Calculations on K2SI3Br3 in Fmm2 with M06-2X yield a calculated band gap of 3.47 eV. Calculations on 9R-barium metasilicate ((0001)-plane biaxial strain: +0.75%) with SCAN yield a calculated band gap of 4.10 eV. With DFT-r2SCAN, we obtain for CoPt3 in I4/mmm a calculated band gap of 0.00 eV. Calculations on MoSe2 (molybdenum diselenide) in C2/m with SCAN yield a calculated band gap of 0.00 eV. Experiment gives MoSe2 (P63/mmc) a band gap of 1.2 eV (single crystal, optical absorption). Calculations on Ba2BiBr in R-3m (on the lattice of Ba2BiI) with GW (G₀W₀@r2SCAN) yield a calculated band gap of 1.93 eV. Calculations on ordered Hf0.5Ti0.5Si2 in F222 ((001)-plane biaxial strain: +1.2%) with DFT-r2SCAN yield a calculated band gap of 0.00 eV. Calculations on CdMgZr in P4/nmm with DFT-HSE06 yield a calculated band gap of 0.00 eV. Calculations on Ag2AlF6Na in Fm-3m with PBEsol+D3(BJ) yield a calculated band gap of 2.12 eV. Calculations on Ba2GeS3 in C2/c (at the lattice parameters of Sr2GeS3) with DFT-HSE06 yield a calculated band gap of 2.23 eV. With DFT-HSE06, we obtain for Ca5Ir3S12 in P-62m (uniaxial strain ε = +0.8% along [1-100]) a calculated band gap of 0.00 eV. Calculations on HfPSbZr in P-6m2 (at the lattice parameters of HfZrAsP) with rSCAN yield a calculated band gap of 0.00 eV. With RS-DDH, we obtain for orthorhombic perovskite potassium niobium oxide (under 10 GPa pressure) a calculated band gap of 3.37 eV. With DFT-HSE06, we obtain for BaCa2CdInZn2 in R3m a calculated band gap of 0.00 eV. With DFT-HSE06, we obtain for AsGa3In3N5 in Pm a calculated band gap of 1.15 eV. Calculations on B2O6SnZr in R-3 (at the lattice parameters of SnB2TiO6) with DFT-HSE06 yield a calculated band gap of 3.97 eV. With DFT-HSE06, we obtain for CaPb2SSnTe3 in Pm a calculated band gap of 1.09 eV. Calculations on Ag3P11 in Cm (under 4.5 GPa pressure) with HSEsol yield a calculated band gap of 1.31 eV. With DFT-HSE06, we obtain for GaSbO4 (gallium antimonate) in C2/m (under +2.25% shear between [010] and [001]) a calculated band gap of 3.21 eV. With HSEsol, we obtain for cubic potassium hexafluoroaluminate ((001)-plane biaxial strain: +2%) a calculated band gap of 8.25 eV. With DFT-r2SCAN, we obtain for BaCaO6Ti2 in Pmm2 ((100)-plane biaxial strain: +1.2%) a calculated band gap of 2.72 eV. With WC, we obtain for CuZnAs in P63mc a calculated band gap of 0.00 eV. With DD-r2SCANH, we obtain for Ag3CuS2 in I41/a ((001)-plane biaxial strain: +1.6%) a calculated band gap of 1.96 eV. When unstrained Ag3CuS2 (tetragonal, I41/amd) is measured, the band gap is 1.05 eV (298 K, direct, approximate value). Calculations on Np2S5 in P42/nmc with HISS yield a calculated band gap of 0.00 eV. With DFT-HSE06, we obtain for MgS3SeZn3 in Cm a calculated band gap of 3.19 eV.